First-principles data

[hybrid DFT (HSE06)] fct FePt: magnetic moment = 1.82 μB per atom; vs observed: net moment 1.7 μB/atom
[hybrid DFT (HSE06)] Co8RhPt (P4/m): magnetic moment = 1.80 μB per atom
[HLE17] Ag2MnGeS4 (I-4): magnetic moment = 0.00 μB per atom
[DFT (r2SCAN)] MnLi5 (Cmmm) (remark: not the ground state): magnetic moment = 0.72 μB per atom
[DFT (PBEsol)] NbFe2Ni (P4/mmm), under 2.5 GPa pressure: magnetic moment = 0.64 μB per atom
[DFT (PBEsol)] Cu3Co (Pmmm) (remark: doubtful): magnetic moment = 0.37 μB per atom
[TASK] Na2Rh (Fm-3m), at 1 GPa: magnetic moment = 0.33 μB per atom
[DFT (r2SCAN)] TiPtAu2 (P4/mmm) (remark: doubtful: two programs disagree under PBEsol): magnetic moment = 0.40 μB per atom
[r2SCAN+rVV10] LuCoPO (P4/nmm), +1.5% biaxial strain in the (001) plane: magnetic moment = 0.13 μB per atom
[DFT (PBEsol)] L12 Fe3Pt (Pm-3m): magnetic moment = 2.02 μB per atom; vs observed: saturation moment per atom 2.15 μB
[WC] Sc3CoIn2 (P4/mmm): magnetic moment = 0.06 μB per atom
[hybrid DFT (HSE06)] NbNiCo4 (F-43m): magnetic moment = 1.11 μB per atom
[vdW-DF-cx] ZrFe4Pd (F-43m): magnetic moment = 1.43 μB per atom
[HSEsol] Mn4FeGa (C2/m): magnetic moment = 3.19 μB per atom
[PBEsol+SOC] FeSb2 (I4/mcm), in the FeBi2 lattice: magnetic moment = 0.80 μB per atom
[r2SCAN+rVV10] LiMnCl6 (C2/m): magnetic moment = 0.25 μB per atom